DFT results

Calculations on In<sub>2</sub>AlAs<sub>3</sub> (space group No. 156) with HSE06@PBE yield a calculated band gap E<sub>g</sub> of 0.83 eV.

Calculations on AgHgAsS3 (space group Cc) (+0.8% biaxial strain in the (010) plane) with HSE06@PBE yield a calculated band gap E<sub>g</sub> of 2.10 eV. Experiment gives unstrained AgHgAsS3 (Cc) a band gap of 1.9 eV (powder).

With GW (G₀W₀@PBE), we obtain for WMoSe<sub>2</sub>Te<sub>2</sub> (space group No. 156) (at 1.5 GPa) (remark: doubtful) a calculated band gap E<sub>g</sub> of 0.40 eV.

With DFT-PBEsol, we obtain for NiV2 (space group Fm-3m) a calculated band gap E<sub>g</sub> of 0.00 eV.